Crystal; Space group; Case; Theory; Result; measured
ScAlO3 perovskite; Pnma; -; an optimally tuned hybrid; theoretical energy gap 7.6 eV; -
Ta₄Co₂C; Fd-3m; -; Meep, on r2SCAN; "image contrast of the mask's dense lines 93.8 %; mask's best-focus shift between two pitches 7.3 nm"; -
In₂Se₂S; P6₁; -; r2SCAN, from the elastic constants; "longitudinal sound velocity vl (polycrystalline average) 2.99 km/s; S-wave velocity VS of the polycrystalline aggregate 1.66 km/s; Debye temperature θD calculated from elastic constants 180 K"; -
Pd7Ga; Fm-3m; -; DFT-r2SCAN; "shear modulus 45 GPa; E 125 GPa"; -
ScCrO₃; Pnma; -; r2SCAN+U; average volume per atom 10 Å^3/atom; -
BiSc₄Te₃; P-6m2; -; r2SCAN+rVV10; average volume per atom 26 Å^3/atom; -
HfWSi; Pnma; -; DFT-r2SCAN; "spectral bandwidth of optical hyperbolicity 0.00 eV; CIE 1976 a,b chroma 0.0; CIELAB lightness 76; redness (a*) 0.00; color coordinate b* 0.0; lowest plasma energy Ep over electric-field directions 2.89 eV"; -
Pb₂PtO₄; Pbam; -; DFT-r2SCAN; average volume per atom 17 Å^3/atom; volume 16.30 Å³/atom (diffraction)
Sr2ZnN2; I4/mmm; -; DFT-r2SCAN; "BTE-calculated LTC along the a axis at 300 K using r2SCAN 6.69 W/m-K; b-axis lattice thermal conductivity at 300 K from the Boltzmann transport equation with r2SCAN 6.69 W/m-K; phonon thermal conductivity along the c axis at 300 K from r2SCAN Boltzmann transport calculations 8.16 W/m-K; phonon MFP at 50% of cumulative κL at 300 K from the Boltzmann transport equation with r2SCAN 23.1 nm; isotopically pure average lattice thermal conductivity at 300 K (r2SCAN, BTE) 7.36 W/m-K; fractional four-phonon contribution to the inverse lifetime of heat-carrying phonons at 300 K from Boltzmann transport theory at the r2SCAN level 6.9 %"; -
CaRu₂Si₂; I4/mmm; -; DFT-r2SCAN; formation energy from the elements -0.8 eV atom⁻¹; -
Fe7Pd6; Pbam; -; DFT-PBEsol; "average phonon-limited current spin polarization 95 %; maximum spin polarization of the phonon-limited current over all directions 96 %; magnitude of the average transport spin polarization (electron–phonon scattering only) 95 %; lowest principal resistivity ρ_min at 300 K (phonon scattering only) 9.23 μΩ·cm"; -
AgZnInSe₃; Cm; (112) slab; r2SCAN+rVV10; surface formation energy 0.5 J/m2; -
chalcopyrite LiAlTe₂; -; -; r2SCAN with independent particles and HSE06's gap; "Abbe value 11.6; variation of the optical absorption onset with polarisation 0.15 eV; high-frequency dielectric constant ε∞ in the independent-particle approximation 5.71"; -
FeNiAl5; Amm2; (013) surface, no spin; DFT-r2SCAN; surface formation energy 1.6 J/m2; -
Nb2ReB2; P4/mbm; -; the Boltzmann equation for a metal (on r2SCAN's electron-phonon coupling, with PBEsol's spin-orbit correction); "electron λ_mfp (300 K, r2SCAN, any SOC correction applied) 7.2 nm; ρph(300 K) from r2SCAN with any SOC correction 22.25 μΩ·cm; 300 K resistivity of 8-nm-wide square nanowires from r2SCAN, corrected for spin-orbit interaction where applicable 36.2 μΩ·cm; τ_Drude(300 K) 12.16 fs; resistivity along the most resistive direction divided by that along the least resistive (r²SCAN, any spin-orbit correction included) 1.14; r2SCAN electron-phonon resistivity at 300 K in the lowest-resistivity direction, including any SOC correction 20.38 μΩ·cm"; -
Rb₂Sn₃O₇; Pnma; -; DFT-r2SCAN; "shear modulus 46 GPa; E 118 GPa"; -